Computed values

Formula  Space group  System  Theory  Result  measured
τ-Ni$_{23}$B$_{6}$  -  -  DFT-r2SCAN  largest site-resolved magnetic moment 1.05 μB; net magnetization 0.00 T; absolute value of the spin polarization at E$_{F}$ 0.0 %; energy of the lowest non-ferromagnetic order relative to the ferromagnetic state -18 meV per magnetic atom  -
CdAl$_{2}$Te$_{4}$  I$\bar{4}$2m  -  r2SCAN with spin-orbit coupling  r²SCAN-calculated overall uniaxial share of spin polarisation at the conduction band edge 50 %; valence-band-edge valley splitting calculated with r²SCAN 0.000 meV  -
NiSi2  Fm-3m  (311) surface, no spin  DFT-PBE  work function 4.9 eV  NiSi2 (Fm-3m): work function = 5.03 eV
L21 UAu$_{2}$In  -  -  DFT-r2SCAN  largest site-resolved magnetic moment 2.48 μB; net magnetization 0.00 T; absolute value of the spin polarization at E$_{F}$ 0.0 %; energy of the lowest non-ferromagnetic order relative to the ferromagnetic state -60 meV per magnetic atom  -
CrBrClF  P$\bar{1}$  -  r2SCAN+rVV10  formation energy from the elements -1.9 eV atom⁻¹  -
Lu$_{2}$PoO$_{2}$  I4/mmm  -  r2SCAN+rVV10  density 10.64 g/cm^3; energy relative to competing phases -80 meV/atom; cohesive energy of the solid 6.56 eV atom⁻¹  -
As-doped ZnTe (10^19.9 cm⁻³) grown at 700 °C with an anion share of 0.3  -  -  VASP (PBEsol)  log₁₀(p/cm⁻³) 19.90; log₁₀ of the solute saturation concentration in cm⁻³ 20.08; supersaturation (μ − μ$_{sat}$) -0.0799 eV  -
Th$_{3}$N$_{2}$Te$_{2}$F$_{2}$  P$\bar{3}$m1  -  DFT-r2SCAN  computed direct band gap 1.51 eV  -
lithium zinc vanadate (LiZnVO4)  R3, no. 146  -  DFT-HSE06  computed E$_{gap}$ 5.0 eV  -
TiN: the TiN(001) surface with 1 O, 1 Si, 2 Ti and 2 H added, and 1 N removed, structure f0c7b1  -  -  Ours   (PBEsol)  energy difference ΔE with respect to the starting configuration -3.07 eV  -
Bi$_{2}$ThO$_{4}$Cl$_{2}$  I4/mmm  (001) slab  HSE06, with the vacuum from r2SCAN+rVV10  HSE06 depth of the valence band maximum below the vacuum level 8.24 eV; electron affinity (EA) from the HSE06 hybrid functional 4.96 eV  -
Ba$_{5}$B$_{2}$O$_{2}$N$_{4}$  I4/mmm  -  DFT-r2SCAN  magnetic moment 0.0 μB/atom  -
CaPtAl$_{2}$  Cmcm  -  DFT-PBE  cell volume per atom 20 A^3/atom  -
SmPdAu$_{2}$  I4/mmm  -  DFT-r2SCAN  formation energy from the elements -0.8 eV atom⁻¹  -
BaTe  Pm$\bar{3}$m  -  r2SCAN+rVV10  cell volume per atom 37 A^3/atom  BaTe (Fm-3m): volume = 42.62 Å³/atom (diffraction)
Cs2Pd4In3  P-3m1  -  r2SCAN+rVV10  magnetic moment 0.0 μB/atom  -
BaIn3I5  Cmcm  -  r2SCAN+rVV10  formation energy from the elements -1.0 eV atom⁻¹  -
NaTaF$_{6}$  R$\bar{3}$  -  DFT-r2SCAN  self-trapping energy for holes 2.16 eV; hole polaron level above the VBM 4.95 eV  -
ThNi  Pnma  (001) slab, without spin polarization  DFT-PBE  specific surface energy 1.1 J/m²  -
In2O3: In2O3 with 1 Ga, 1 O and 1 H added, and 1 In removed, in charge state +1, structure 4b1d72  -  -  DFT-r2SCAN  energy difference ΔE with respect to the starting configuration -0.46 eV  -
UReO$_{6}$  Pnma  -  DFT-r2SCAN  density 7.13 g/cm^3; energy relative to competing phases 105 meV/atom; cohesive energy of the solid 6.15 eV atom⁻¹  -
Bi-doped Si(001) with +2% applied strain in Br ambient (Δμ_Br = −0.5 eV)  -  -  DFT-r2SCAN  surface energy per unit area 0.811 J/m²; clearing potential Δμ$_{clear}$ -1.10 eV; averaged surface stress 0.0889 N/m; chemical-potential margin to the nearest phase boundary 0.58 eV; segregation energy E$_{seg}$ -2.07 eV  -
Co$_{2}$PtCu  P4/nmm  -  DFT-r2SCAN  formation energy from the elements -0.1 eV atom⁻¹  -
Y$_{3}$AsS$_{3}$  Pm$\bar{3}$m  -  DFT-r2SCAN  cell volume per atom 25 A^3/atom  -